First-principles data

At the r2SCAN+rVV10 level, 6H-carborundum shows a volume of 10.3 Å³/atom. In experiments on it, the volume is 10.36 Å³/atom (6-layer polytype, diffraction).